r²SCAN gives CaNd2NS2 in P-3m1 a ΔE_f of -2.12 eV/atom.
PBEsol predicts that Cu3Ge15O26 in Pm has a ΔE_f of -1.51 eV/atom.
r²SCAN+U predicts that CrGeRuO6 in P4_2nm has a ΔE_f of -1.76 eV/atom.
r²SCAN+rVV10 predicts that PtInAs in F-43m has a ΔE_f of -0.34 eV/atom.
r²SCAN predicts that La2Pd11Ga3Th4O10 in Cmcm has a ΔE_f of -2.31 eV/atom.
r²SCANh predicts that Mg2Ga2(CN2)5 in C2/m has a ΔE_f of -0.32 eV/atom.
When MoS2 (P63/mmc) is measured, the formation enthalpy is -64.96 kcal/mol, or -0.939 eV/atom. r²SCAN+rVV10 gives 1T-MoS2 a ΔE_f of -0.70 eV/atom.
PBEsol predicts that Fe4Co3IrAl5Si3 in R3m has a ΔE_f of -0.61 eV/atom.
r²SCAN predicts that YFe3CoSb12 in R-3 has a ΔE_f of -0.11 eV/atom.
HSE06 gives Sc2Se3 in Fddd a ΔE_f of -1.94 eV/atom.
r²SCAN predicts that Sr2La3Sb3O14 in R-3m (no spin) has a ΔE_f of -2.74 eV/atom.
r²SCAN+rVV10 predicts that ordered Cs0.75Li0.25F in R-3c has a ΔE_f of -2.96 eV/atom.
r²SCAN gives Ti6ON in P-31c a ΔE_f of -1.30 eV/atom.
r²SCAN+rVV10 gives PbTe2 in I4/mcm a ΔE_f of -0.28 eV/atom.
HSE06+D3 gives BiInTeSe in R3m a ΔE_f of -0.33 eV/atom.
r²SCAN+U gives La4Cu2O9 in Pbcn a ΔE_f of -2.77 eV/atom.
r²SCAN gives In2W3O12 in Pbcn a ΔE_f of -2.17 eV/atom.
r²SCAN+rVV10 predicts that LiInSeS in R3m has a ΔE_f of -1.04 eV/atom.
r²SCAN+rVV10 gives LiBC in P6_3/mmc a ΔE_f of -0.45 eV/atom.
r²SCAN gives orthorhombic TaNi3 a ΔE_f of -0.34 eV/atom.
HSE06 gives Bi2MgTiO6 in P21/c a ΔE_f of -2.05 eV/atom.
r²SCAN gives MgV2B6 in P6/mmm a ΔE_f of -0.57 eV/atom.
r²SCAN+rVV10 predicts that In4PH4I5 in P-4 has a ΔE_f of -0.31 eV/atom.
r²SCAN predicts that TaW2Si6 in C222 has a ΔE_f of -0.30 eV/atom.
r²SCAN+rVV10 predicts that matlockite-type CaBrF has a ΔE_f of -3.34 eV/atom.
r²SCAN predicts that V2Mn3Fe4Si3 in Imm2 has a ΔE_f of -0.33 eV/atom.
When CuInS2 (I-42d) is measured, the formation enthalpy is -222 kJ/mol (give or take 0.034, from 902 to 1,110 K, by Knudsen-cell mass spectrometry). r²SCAN gives chalcopyrite CuInS2 a ΔE_f of -0.64 eV/atom.
As measured, SiO2 (amorphous, glass) has a formation enthalpy of -903.49 kJ/mol, or -3.1213 eV/atom. r²SCAN predicts that SiO2 in Fddd has a ΔE_f of -3.01 eV/atom.
r²SCAN predicts that MnSi4P5 in P1 has a ΔE_f of -0.18 eV/atom.
HSE06 gives CuAlS2 in Pna2_1 a ΔE_f of -0.98 eV/atom.
r²SCAN gives Sr2Zr7O16 in P-31m a ΔE_f of -3.63 eV/atom.
r²SCAN+rVV10 predicts that Ti3Nb3W2O16 in C2 has a ΔE_f of -2.82 eV/atom.